| Compound | Symmetry | Case | lab value | Functional | Remark | Theoretical E_gap [eV] |
|---|---|---|---|---|---|---|
| monoclinic HfO2 | P21/c | (010) surface, 10.3 Å film | bulk HfO2 (monoclinic, P21/c): band gap = 5.8 eV | DFT-PBE | - | 2.17 |
| LiZnPSe₄ | I-4 | - | - | HSEsol | - | 2.51 |
| α-tin selenide | - | atomically thin sheet, 2 ML | SnSe (alpha phase monolayer, staggered black-phosphorus type, Pnma): band gap = 2.12 eV (monolayer, film, 4.2 K, scanning tunneling spectroscopy) | HSE06@PBE | doubtful | 1.24 |
| InI (indium(I) iodide) | - | film, in (001) orientation,, film thickness ~12 Å | - | HSEsol | - | 1.95 |
| WMoC | P3m1 | (11-20) surface, 6.1 Å film | - | WC | - | 0.00 |
| Li₂CdSiO₄ | C222₁ | - | - | PBE+D3 | - | 2.90 |
| Y3Al2InN6 | P3m1 | - | - | hybrid DFT (HSE06) | - | 2.23 |
| AgP₂BiSe₆ | R-3 | - | band gap = 1.4 eV (powder, 295 K, diffuse reflectance) | DFT (LDA) | - | 1.16 |
| FeCoB2 | P21/m | - | - | DFT (r2SCAN) | - | 0.00 |
| AlBN₂ | P-6m2 | - | - | GW (G₀W₀@PBEsol) | - | 4.50 |
| Al2PAs | R3m | (11-20) surface, 3.9 Å film | - | DFT-PBEsol | - | 2.02 |
| NaBiSeTe | R3m | (11-20) face, film thickness 4.4 Å | - | LAK | - | 1.95 |